Simulation summary

RhCo2Cu2Al5 (C2/m)
functional: r2SCAN
volume: 13 Å³/atom

RbLiCrO4 (P31c)
functional: PBEsol
volume: 16 Å³/atom
lab value: RbLiCrO4 (P63): volume = 16.92 Å³/atom (diffraction)